vdW-DF3-opt2 run on YbIn3 [Pm-3m, #221] finished: longitudinal sound velocity = 3.18 km/s, shear wave velocity = 1.82 km/s, Debye temperature = 207 K
SCAN run on TaCl4 [C2/m] finished: formation energy from the elements = -1.53 eV atom⁻¹; vs experimental value: formation enthalpy = -705 kJ/mol, or -1.461 eV/atom (monoclinic, 298 K)
HSE06+D3 run on rocksalt tin telluride (remark: negative for an imaginary frequency, though too near zero to be told from a real one) finished: TO phonon wavenumber at the Brillouin zone centre = -14.9 cm^-1; vs experimental value: zone-centre TO phonon = 3.2 meV (rock salt, 4 K)
r²SCAN run on CrC6O6 [Pnma] finished: cohesive energy (Ec) = 5.86 eV atom⁻¹
vdW-DF2 run on Pb3Bi(PO4)3 [Cc, #9] finished: formation energy from the elements = -2.04 eV atom⁻¹
revPBE run on rhodium triarsenide [Im-3, #204] finished: average volume per atom = 19.9 A^3/atom; vs experimental value: volume = 18.86 Å³/atom (diffraction)
r2SCANh run on strontium germanate [Pm-3m, #221] finished: average volume per atom = 10.9 A^3/atom; vs experimental value: SrGeO3 (C2/c): volume = 15.91 Å³/atom (293 K, diffraction)
G0W0@HSE06 run on gallium nitride, r²SCAN-relaxed geometry finished: calculated lowest direct bandgap = 3.82 eV; vs experimental value: band gap = 3.4 eV (wurtzite, at Γ)